BaV10O15 (Cmce): calculated and measured properties

Curie-Weiss temperature: calculated: r2SCAN -248 K | lab: -1156 K (magnetic susceptibility)
Volume: calculated: r²SCAN+U 10.81 Å³/atom | lab: 10.47 Å³/atom (diffraction)